Q: What does DFT (LDA) give for the trigonal AlBN2 (11-20) surface (P3m1) (5.7-Å-thick slab)?
A: The electron affinity is 3.1 eV.

Task: estimate the PW91 result for the (001) surface of keatite (SiO2) (P43212) (4.6 Å film).
Answer: electron affinity 4.5 eV
Experimentally, SiO2 (phase not stated) has an electron affinity of 0.9 eV.

Task: estimate the DFT-PBE result for the (110) surface of rock-salt YN (Fm-3m) (10.3 Å film).
Answer: electron affinity 2.3 eV

Q: What does DFT-PBE give for the (11-20) surface of MgZn2Te3 (P3m1) (6.5 Å film)?
A: The electron affinity is 3.5 eV.

Task: estimate the DFT-PBE result for the tetragonal LaSbOSe2 (100) surface (P4/nmm) (8.1-Å-thick slab).
Answer: electron affinity 4.2 eV

Task: estimate the HSE03 result for a two-dimensional crystal of 2H-MoTe2 (2 ML).
Answer: electron affinity 3.7 eV
Experimentally, MoTe2 (P63/mmc) has an electron affinity of 4.14 eV (film, 5.6 nm, UPS valence edge combined with the Tauc gap).

Q: What does HSE06+D3(BJ) give for the (110) surface of chalcopyrite CdGeAs2 (I-42d) (4.2 Å film)?
A: The electron affinity is 4.2 eV.

Q: What does PBEsol+D3 give for a sheet of Bi3SbTe6?
A: The electron affinity is 4.6 eV.